{"compound": "Pb2GeSi5", "space_group": "Cm", "system": "-3% uniaxial strain along [010]", "method": "DFT (r2SCAN)", "atomic volume [Å³ per atom]": 24.2}
{"compound": "Hf2NbCr2N5", "space_group": "R3m", "system": "-3% equibiaxial strain in (0001)", "method": "MACE-MPA-0 (machine-learned potential)", "atomic volume [Å³ per atom]": 10.1}
{"compound": "NdFe12C6", "space_group": "R-3m", "method": "DFT (PBE)", "atomic volume [Å³ per atom]": 9.5}
{"compound": "zirconium silicon sulfide (ZrSiS)", "space_group": "P4/nmm", "system": "+1.2% equibiaxial strain in (001)", "method": "MACE-MPA-0+D3(BJ) (machine-learned potential)", "atomic volume [Å³ per atom]": 16.6, "experiment": "unstrained ZrSiS (P4/nmm): volume = 16.86 Å³/atom (diffraction)"}
{"compound": "Ge7Sn", "space_group": "P3m1", "system": "+1% biaxial strain in the (0001) plane", "method": "r²SCAN+rVV10", "atomic volume [Å³ per atom]": 24.5}
{"compound": "TaW2Si6", "space_group": "C2/m", "method": "DFT (r2SCAN)", "atomic volume [Å³ per atom]": 13.8}
{"compound": "SiIn", "space_group": "Fm-3m", "method": "CHGNet 0.3.0 (machine-learned potential)", "atomic volume [Å³ per atom]": 21.6}
{"compound": "C2Si3", "space_group": "Imm2", "method": "optB88-vdW", "remark": "doubtful: it relaxed to a cell whose proportions differ from the given one's by over 8%", "atomic volume [Å³ per atom]": 12.4}
{"compound": "Sn5Ge", "space_group": "Cm", "system": "+3.6% equibiaxial strain in (010)", "method": "GFN1-xTB (tight binding)", "atomic volume [Å³ per atom]": 32.8}
{"compound": "AuZn", "space_group": "R-3m", "method": "DFT (LDA)", "atomic volume [Å³ per atom]": 15.2, "experiment": "AuZn (Pm-3m): volume = 15.58 Å³/atom (diffraction)"}
{"compound": "RbKHgO2", "space_group": "I4mm", "system": "under uniaxial strain of -1.2% in the [001] direction", "method": "DFT (PBE)", "atomic volume [Å³ per atom]": 24.3}
{"compound": "HfZr2SiO8", "space_group": "Cmm2", "method": "DFT (PBE)", "atomic volume [Å³ per atom]": 11.6}
{"compound": "zirconium titanate (ZrTiO4)", "space_group": "Cmmm", "method": "DFT (LDA)", "atomic volume [Å³ per atom]": 11.3}
{"compound": "cubic cadmium telluride", "method": "PET-OMAD-S (machine-learned potential)", "atomic volume [Å³ per atom]": 34.3, "experiment": "volume = 34.01 Å³/atom (diffraction)"}
{"compound": "Sc2InGaO6", "space_group": "P-3m1", "system": "+2% biaxial strain in the (0001) plane", "method": "DFT (LDA)", "atomic volume [Å³ per atom]": 12.0}
{"compound": "BaHgPbSe3", "space_group": "P-6", "method": "DFT (PBE)", "atomic volume [Å³ per atom]": 42.9}
{"compound": "GeSnO4", "space_group": "Pmmm", "method": "DFT (PBE)", "atomic volume [Å³ per atom]": 11.2}
{"compound": "B1 indium(III) nitride", "system": "+0.8% equibiaxial strain in (001)", "method": "GFN1-xTB (tight binding)", "atomic volume [Å³ per atom]": 14.6, "experiment": "unstrained InN (P63mc): volume = 15.39 Å³/atom (diffraction)"}
{"compound": "AlB3N4", "space_group": "Imm2", "method": "GFN1-xTB (tight binding)", "remark": "doubtful: it relaxed to a cell whose proportions differ from the given one's by over 8%", "atomic volume [Å³ per atom]": 11.6}
{"compound": "Hf2TiO6", "space_group": "Immm", "system": "under 8 GPa", "method": "DFT (PBE)", "atomic volume [Å³ per atom]": 10.0}
{"compound": "cubic potassium hexachlorostannate(IV)", "method": "MACE-MPA-0 (machine-learned potential)", "atomic volume [Å³ per atom]": 29.6, "experiment": "volume = 27.64 Å³/atom (diffraction)"}
{"compound": "HgCd3S3Se", "space_group": "P3m1", "method": "Stillinger-Weber (force field)", "atomic volume [Å³ per atom]": 25.6}
{"compound": "half-Heusler MnPtSn", "space_group": "F-43m", "system": "+2% equibiaxial strain in (111)", "method": "DFT (PBEsol)", "atomic volume [Å³ per atom]": 19.4, "experiment": "unstrained MnPtSn (F-43m): volume = 20.48 Å³/atom (diffraction)"}
{"compound": "SbTe4", "space_group": "P4/mcc", "system": "-0.75% equibiaxial strain in (001)", "method": "DFT (PBE)", "atomic volume [Å³ per atom]": 33.5}